3C-SiC, (110) plane strained biaxially by +1.5% by LDA => hole eff. mass (directional harmonic avg.) 0.518 mₑ, E(ε) − E(0) 8.123 meV per atom, mean in-plane stress (negative in compression) 8.403 GPa; vs experiment: unstrained SiC (3C, F-43m): hole mass = 0.45 m_e
indium iodide (InI) (Cmcm) by PBE => hole eff. mass (directional harmonic avg.) 0.279 mₑ
zinc-blende ZnS (F-43m), (001) plane strained biaxially by +2.4% by PBEsol => hole eff. mass (directional harmonic avg.) 0.348 mₑ, Voigt–Reuss–Hill shear modulus 34.23 GPa, Young's modulus E in the Hill approximation 88.93 GPa, E(ε) − E(0) 5.319 meV per atom, Hill-averaged Poisson ratio 0.299; vs experiment: unstrained ZnS (F-43m): shear modulus = 30.9 GPa (isotropic average of measured elastic constants); unstrained ZnS (sphalerite, F-43m): Poisson's ratio = 0.31; unstrained ZnS (zincblende, F-43m): hole mass = 0.59 m_e (300 K), Young's modulus = 75 GPa
C2 Hf1 Si1 (R3m), (0001) plane strained biaxially by -2.4% by PBEsol (remark: doubtful) => hole eff. mass (directional harmonic avg.) 1.130 mₑ